At the DFT (r2SCAN) level, Y4UPd15 (space group P4/mmm) shows a calculated density of 10.55 g/cm^3, a decomposition energy (negative if stable) of 4 meV/atom, an E_coh per atom of 5.02 eV atom⁻¹ and a DOS at the Fermi level of 0.33 per eV per atom.
At the DFT (r2SCAN) level, Sc32MnSb31 (space group Im-3m) shows an E_f of -0.68 eV atom⁻¹.
According to DFT (r2SCAN), a (10-10) slab of Ho1 Mg1 Ni1 (space group P-62m) (no spin) has a work function of 3.13 eV.
According to DFT (r2SCAN), the (100) surface of TcSi (space group P213) has a work function of 4.50 eV.
At the DFT (r2SCAN) level, N2 Nb3 (space group C2/m) shows a shear modulus G of 74 GPa and a Young's modulus of 205 GPa.
According to DFT (r2SCAN), Ni4 P2 Y1 (space group P42/mnm) has an E_f of -0.86 eV atom⁻¹.
At the r²SCAN+rVV10 level, a (110) slab of Ba1 S4 Sn3 (space group Pm) shows a surface energy σ of 0.47 J/m².
At the r²SCAN+rVV10 level, the (10-10) surface of wurtzite MgTe (space group P63mc) shows an ionization potential of 6.08 eV.
According to r²SCAN+rVV10, HgC2NH8Br3 (space group P21/m) has a shear modulus G of 5 GPa and a Young's modulus of 14 GPa.
At the hybrid DFT (HSE06) level, N3 Sc2 Y1 (space group P-3m1) shows a calculated Eg (direct) of 1.76 eV, a calculated band gap in the presence of spin-orbit coupling of 0.89 eV, a calculated density of 4.94 g/cm^3 and a decomposition energy (negative if stable) of 54 meV/atom.
According to DFT (r2SCAN), As4 Cd1 Ga4 S1 (space group R3m) has a magnetic moment of 0.00 Bohr magnetons per atom.
According to DFT (r2SCAN), Ca1 N2 Zr1 (space group R-3m) has a shear modulus G of 133 GPa and a Young's modulus of 319 GPa.
At the hybrid DFT (HSE06) level, Cs2 Ni1 O2 (space group I4/mmm) shows a calculated Eg (direct) of 4.23 eV.
At the hybrid DFT (HSE06) level, Cu1 Ge4 Ho2 O12 (space group P-1) (remark: without spin-orbit coupling) shows a valence-band Nv*K* at the HSE06 level of 1.3, a HSE06 hole effective mass along the lightest direction of 1.49 m₀, a mh* in the heaviest direction (HSE06) of 14.95 m₀, a minimum same-k energy spacing between the topmost valence band and the next near the valence band maximum in HSE06 of 0.46 eV, an assured hole Fermi surface complexity factor (HSE06) of 1.0 and an assured hole DOS mass mdh calculated with the HSE06 hybrid functional of 1.99 m₀.
According to DFT (r2SCAN), Al3 N1 O3 (space group R-3m) has a hole polaron level depth (ε_pol − E_VBM) of 2.11 eV and an energy gain upon hole self-trapping of 0.799 eV.
At the r²SCAN+rVV10 level, C2 Cs1 O6 Pr1 (space group C2/c) shows a shear modulus G of 24 GPa and a Young's modulus of 63 GPa.
At the the study of a defect (r²SCAN+rVV10, against HSE06's band edges) level, O_i in Au1 O1 (space group C2/m) shows a defect formation energy for a midgap Fermi level, minimized over the allowed atomic chemical potentials of 1.75 eV and an energy to form the interstitial from its elemental reservoir at a mid-gap Fermi level of 1.46 eV.
According to DFT (r2SCAN), the (110) surface of Hf2TiO6 (space group P42/mnm) has a surface energy σ of 0.94 J/m².
At the DFT (r2SCAN) level, AgVTeO6 (space group P-31c) shows a shear modulus G of 28 GPa and a Young's modulus of 75 GPa.
At the DFT (r2SCAN) level, a (101) slab of Ca3 Ni1 Pd1 (space group P21/m) (no spin) shows a work function of 2.64 eV.
According to DFT (r2SCAN), Mg2 O12 Zr5 (space group P-1) has an E_f of -3.54 eV atom⁻¹.
At the TASK level, scheelite HoVO4 (remark: 4f levels left out) shows a calculated VBM–CBM gap of 3.44 eV. In the lab, HoVO4 (I41/amd) shows a band gap of 3.79 eV (optical absorption).
At the DFT (r2SCAN) level, chalcopyrite CuGaS2 (space group I-42d) (no spin) shows an E_f of -0.71 eV atom⁻¹.
At the r²SCAN+rVV10 level, Sn1 Te2 (space group P-3m1) shows a bulk elastic modulus of 22 GPa.
At the r²SCAN+rVV10 level, Bi2 Ca1 O4 (space group C2/m) shows a calculated density of 7.39 g/cm^3, a decomposition energy (negative if stable) of 28 meV/atom and an E_coh per atom of 4.54 eV atom⁻¹.
According to the study of doping limits (r²SCAN, against HSE06's band edges), KBiO2 (space group C2/c) has a p-type Fermi-level pinning energy above the valence-band maximum of 0.31 eV.
According to r²SCAN+U, O13 Si4 V4 (space group P-1) has a calculated VBM–CBM gap of 0.15 eV.
At the r²SCAN+rVV10 level, Na2 O3 V1 (space group Pnma) shows a mean atomic volume of 11.9 Å^3/atom.
At the band alignment (HSE06, as a correction to r²SCAN+rVV10) level, a (013) slab of Nd2 S3 (space group Pnma) (remark: about 1.7 eV less on a face of like energy) shows a height of the HSE06 conduction band edge above the water reduction level at pH 7 of 0.02 eV.
At the DFT (r2SCAN) level, a (20-1) slab of Ge1 Na1 O5 Ta1 (space group C2/c) shows a surface energy σ of 1.21 J/m².
At the r²SCAN+rVV10 level, Ca6 Pb5 (space group Ibam) shows an average surface energy of the equilibrium crystal shape of 0.70 J/m², an area fraction of the dominant facet family in the Wulff shape of 24 %, a flatness of the minimum-surface-energy crystal shape of 1.258, a crystal elongation from the Wulff construction of 1.04, a Wulff crystal sphericity of 0.95 and a formation energy at a particle size of 5 nm of -0.453 eV atom⁻¹.
At the r²SCAN+rVV10 level, Sr2Rh2Sb (space group C2/c) shows a shear modulus G of 32 GPa and a Young's modulus of 85 GPa.